Calculated properties

N6OSb4 in Pnnm by HSE06 => lattice parameter along the a axis 7.022 angstrom, b-axis lattice constant 8.105 angstrom, cell parameter along the c axis 8.240 angstrom, calculated density 4.157 g/cm^3, average nearest-neighbor distance 1.923 angstrom
ordered Cu2Al0.5In0.5S3 in Cm, uniaxial strain ε = -1% along [001] by r2SCAN => lattice parameter along the a axis 6.513 angstrom, b-axis lattice constant 11.41 angstrom, cell parameter along the c axis 6.460 angstrom, calculated density 4.310 g/cm^3, average nearest-neighbor distance 2.275 angstrom, shortest bond length from Cu to its first coordination sphere 2.245 angstrom
C3H6O in P21/c by r²SCAN+D3(BJ) => lattice parameter along the a axis 9.262 angstrom, b-axis lattice constant 4.033 angstrom, cell parameter along the c axis 8.848 angstrom, calculated density 1.180 g/cm^3, average nearest-neighbor distance 1.107 angstrom, angle β between the conventional lattice vectors a and c 98.44 °; vs experiment: a = 9.473, c = 8.983 Å (100 K, powder X-ray diffraction, on the paper's own axes)
Al3CoCu8Ti4 in P4/mmm, +0.8% (001) biaxial strain by PBEsol => lattice parameter along the a axis 2.897 angstrom, cell parameter along the c axis 25.10 angstrom, calculated density 6.618 g/cm^3, average nearest-neighbor distance 2.542 angstrom, shortest bond length from Ti to its first coordination sphere 2.612 angstrom, longest Ti–neighbour distance in the first coordination sphere 3.208 angstrom
Y3Sc3RhPbSi in P-6 by r2SCAN => lattice parameter along the a axis 7.699 angstrom, cell parameter along the c axis 4.215 angstrom, calculated density 5.678 g/cm^3, average nearest-neighbor distance 2.925 angstrom, shortest bond length from Sc to its first coordination sphere 2.779 angstrom, longest Sc–neighbour distance in the first coordination sphere 3.547 angstrom
Te2V in R3m by rev-vdW-DF2 => lattice parameter along the a axis 3.597 angstrom, cell parameter along the c axis 20.01 angstrom, calculated density 6.799 g/cm^3, average nearest-neighbor distance 2.701 angstrom, shortest bond length from Te to its first coordination sphere 2.698 angstrom, longest Te–neighbour distance in the first coordination sphere 2.707 angstrom
Hf2Zr5C3N4 in R3m, at 8 GPa by r2SCAN => lattice parameter along the a axis 3.237 angstrom, cell parameter along the c axis 55.50 angstrom, calculated density 8.956 g/cm^3, average nearest-neighbor distance 2.270 angstrom, shortest bond length from Zr to its first coordination sphere 2.264 angstrom, longest Zr–neighbour distance in the first coordination sphere 2.339 angstrom
BrHgI in Cmc21, pressurized to 2 GPa by HSE06+D3 => lattice parameter along the a axis 4.344 angstrom, b-axis lattice constant 7.176 angstrom, cell parameter along the c axis 12.65 angstrom, calculated density 6.862 g/cm^3, shortest bond length from I to its first coordination sphere 2.643 angstrom, longest I–neighbour distance in the first coordination sphere 2.643 angstrom
FePS in P21/c by r2SCAN => lattice parameter along the a axis 5.499 angstrom, b-axis lattice constant 5.489 angstrom, cell parameter along the c axis 5.543 angstrom, calculated density 5.058 g/cm^3, average nearest-neighbor distance 2.192 angstrom, angle β between the conventional lattice vectors a and c 111.1 °; vs experiment: density 4.84 g/cm³ (arsenopyrite type, 298 K, X-ray density)
Ag3Ba3CaPd3Sr2 in C2 by r2SCAN => lattice parameter along the a axis 10.43 angstrom, b-axis lattice constant 11.75 angstrom, cell parameter along the c axis 6.455 angstrom, calculated density 5.754 g/cm^3, average nearest-neighbor distance 3.048 angstrom, angle β between the conventional lattice vectors a and c 112.0 °
GePdTi in P-62m, uniaxial strain ε = +2.4% along [0001] by r2SCAN => lattice parameter along the a axis 6.538 angstrom, cell parameter along the c axis 3.805 angstrom, calculated density 8.025 g/cm^3, average nearest-neighbor distance 2.556 angstrom, shortest bond length from Ti to its first coordination sphere 2.713 angstrom, longest Ti–neighbour distance in the first coordination sphere 3.041 angstrom; vs experiment: unstrained GePdTi (P-62m): a = 6.603, c = 3.7 Å (X-ray diffraction)
ordered Rb0.5K0.5CO in Cmcm, uniaxial strain ε = -1.5% along [010] by HSE06 => lattice parameter along the a axis 5.776 angstrom, b-axis lattice constant 12.77 angstrom, cell parameter along the c axis 5.769 angstrom, calculated density 2.818 g/cm^3, average nearest-neighbor distance 1.731 angstrom, shortest bond length from O to its first coordination sphere 1.295 angstrom
Co2NiW in I-4m2 by r2SCAN => lattice parameter along the a axis 3.590 angstrom, cell parameter along the c axis 7.258 angstrom, calculated density 12.80 g/cm^3, average nearest-neighbor distance 2.538 angstrom
hexagonal MoP, +2% (11-20) biaxial strain by r2SCAN => lattice parameter along the a axis 3.273 angstrom, cell parameter along the c axis 3.245 angstrom, calculated density 7.124 g/cm^3, average nearest-neighbor distance 2.473 angstrom, shortest bond length from P to its first coordination sphere 2.473 angstrom, longest P–neighbour distance in the first coordination sphere 2.491 angstrom; vs experiment: unstrained MoP (WC type, hexagonal, P-6m2): a = 3.23, c = 3.207 Å; unstrained MoP (hexagonal, P-6m2): density 7.34 g/cm³ (298 K)
ordered Sn0.5Ge0.5O in Pc, +1% (010) biaxial strain by r²SCAN+rVV10 => lattice parameter along the a axis 4.942 angstrom, b-axis lattice constant 5.424 angstrom, cell parameter along the c axis 5.209 angstrom, calculated density 5.314 g/cm^3, average nearest-neighbor distance 1.963 angstrom, shortest bond length from Ge to its first coordination sphere 1.888 angstrom
ordered ZnTe0.25S0.25Se0.5 in Cm, uniaxial strain ε = +2.4% along [010] by r2SCAN => lattice parameter along the a axis 13.19 angstrom, b-axis lattice constant 8.259 angstrom, cell parameter along the c axis 9.549 angstrom, calculated density 5.111 g/cm^3, average nearest-neighbor distance 2.422 angstrom, shortest bond length from Se to its first coordination sphere 2.425 angstrom
Mn2Fe2Ni3 in R3m, at 5 GPa by PBEsol => lattice parameter along the a axis 2.417 angstrom, cell parameter along the c axis 41.92 angstrom, calculated density 9.338 g/cm^3, average nearest-neighbor distance 2.399 angstrom, shortest bond length from Fe to its first coordination sphere 2.355 angstrom, longest Fe–neighbour distance in the first coordination sphere 2.456 angstrom
CCuNO in P21/m, +0.75% (001) biaxial strain by HSE06+D3 => lattice parameter along the a axis 3.540 angstrom, b-axis lattice constant 5.728 angstrom, cell parameter along the c axis 5.780 angstrom, calculated density 2.996 g/cm^3, average nearest-neighbor distance 1.357 angstrom, shortest bond length from O to its first coordination sphere 1.179 angstrom
K2SrZn2Se3S in P1 by HSE06 => lattice parameter along the a axis 4.163 angstrom, b-axis lattice constant 8.382 angstrom, cell parameter along the c axis 8.443 angstrom, calculated density 3.643 g/cm^3, average nearest-neighbor distance 2.709 angstrom
Cl6GeSr in R-3m by r2SCAN (remark: doubtful) => lattice parameter along the a axis 10.30 angstrom
MgGa2Te4 in I422 by r2SCAN => lattice parameter along the a axis 7.943 angstrom, cell parameter along the c axis 6.657 angstrom, calculated density 5.331 g/cm^3, average nearest-neighbor distance 2.738 angstrom, shortest bond length from Te to its first coordination sphere 2.636 angstrom, longest Te–neighbour distance in the first coordination sphere 2.636 angstrom
NbS3-I in P-1, +1.6% (001) biaxial strain by HSE06+D3 => lattice parameter along the a axis 5.028 angstrom, b-axis lattice constant 6.795 angstrom, cell parameter along the c axis 9.181 angstrom, calculated density 4.033 g/cm^3, average nearest-neighbor distance 2.230 angstrom, shortest bond length from S to its first coordination sphere 1.990 angstrom; vs experiment: NbS3 (P-1): a = 4.963, b = 6.73, c = 9.144 Å (single crystal, single-crystal X-ray diffraction, on the paper's own axes); unstrained NbS3 (distorted ZrSe3 type, P-1): density 4.143 g/cm³
ordered AlAs0.8Sb0.2 in I-4 by HSE06 => lattice parameter along the a axis 9.123 angstrom, cell parameter along the c axis 5.773 angstrom, calculated density 3.845 g/cm^3, average nearest-neighbor distance 2.479 angstrom, shortest bond length from As to its first coordination sphere 2.460 angstrom, longest As–neighbour distance in the first coordination sphere 2.473 angstrom
Ba2AgIn7 in P-4m2 by r2SCAN => lattice parameter along the a axis 4.935 angstrom, cell parameter along the c axis 12.04 angstrom, calculated density 6.719 g/cm^3, average nearest-neighbor distance 3.066 angstrom
AgCo4Ti5 in P4/mmm, uniaxial strain ε = +1.5% along [110] by PBEsol => lattice parameter along the a axis 2.912 angstrom, cell parameter along the c axis 15.88 angstrom, calculated density 7.191 g/cm^3, average nearest-neighbor distance 2.550 angstrom, shortest bond length from Ag to its first coordination sphere 2.860 angstrom, longest Ag–neighbour distance in the first coordination sphere 2.912 angstrom
PbRuO3 in P21/m, at 4 GPa by HSE06+D3 => lattice parameter along the a axis 6.420 angstrom, b-axis lattice constant 3.132 angstrom, cell parameter along the c axis 6.495 angstrom, calculated density 9.415 g/cm^3, average nearest-neighbor distance 2.023 angstrom, shortest bond length from Pb to its first coordination sphere 2.311 angstrom
PSi2Te3Y6 in C2/m, +2% (001) biaxial strain by r2SCAN => lattice parameter along the a axis 19.00 angstrom, b-axis lattice constant 4.285 angstrom, cell parameter along the c axis 8.481 angstrom, calculated density 5.014 g/cm^3, average nearest-neighbor distance 2.946 angstrom, shortest bond length from Si to its first coordination sphere 2.864 angstrom
Si2Zr in Cmcm, pressurized to 5 GPa by r2SCAN => lattice parameter along the a axis 3.651 angstrom, b-axis lattice constant 14.60 angstrom, cell parameter along the c axis 3.634 angstrom, calculated density 5.053 g/cm^3, average nearest-neighbor distance 2.547 angstrom, shortest bond length from Zr to its first coordination sphere 2.689 angstrom; vs experiment: Si2Zr (Cmcm): a = 3.706, b = 14.735, c = 3.672 Å (diffraction, on the paper's own axes); Si2Zr (Cmcm) at ambient pressure: density 4.83 g/cm³
InSSbSe2 in P3m1 by r²SCAN+D3(BJ) => lattice parameter along the a axis 3.944 angstrom, cell parameter along the c axis 9.393 angstrom, calculated density 5.597 g/cm^3, average nearest-neighbor distance 2.727 angstrom, shortest bond length from Sb to its first coordination sphere 2.757 angstrom, longest Sb–neighbour distance in the first coordination sphere 2.899 angstrom
In6AsP5 in P31m by HSE06 => lattice parameter along the a axis 7.256 angstrom, cell parameter along the c axis 6.870 angstrom, calculated density 4.870 g/cm^3, average nearest-neighbor distance 2.561 angstrom, shortest bond length from P to its first coordination sphere 2.547 angstrom, longest P–neighbour distance in the first coordination sphere 2.565 angstrom
Co6Fe4NiPd5 in P-1 by PBEsol => lattice parameter along the a axis 5.153 angstrom, b-axis lattice constant 5.153 angstrom, cell parameter along the c axis 8.521 angstrom, calculated density 10.01 g/cm^3, average nearest-neighbor distance 2.519 angstrom
AsHgSb in P3m1 by r2SCAN => lattice parameter along the a axis 4.033 angstrom, cell parameter along the c axis 5.775 angstrom, calculated density 8.109 g/cm^3, average nearest-neighbor distance 2.868 angstrom, shortest bond length from Hg to its first coordination sphere 3.123 angstrom, longest Hg–neighbour distance in the first coordination sphere 3.238 angstrom